Calculated properties

Cd5HgS3TeSe2 (Cm), -2.4% biaxial strain in the (001) plane | Stillinger-Weber (force field) | atomic volume 26.4 Å³/atom
CoNb6 (I4/mmm) | r²SCAN | atomic volume 16.8 Å³/atom
SrAuBi (P63/mmc) | SCAN | atomic volume 29.4 Å³/atom [observed: volume = 28.80 Å³/atom (diffraction)]
TiCu2Al (Fm-3m), +1.2% biaxial strain in the (111) plane | r²SCAN | atomic volume 13.6 Å³/atom [observed: unstrained TiCu2Al (Fm-3m): volume = 13.66 Å³/atom (diffraction)]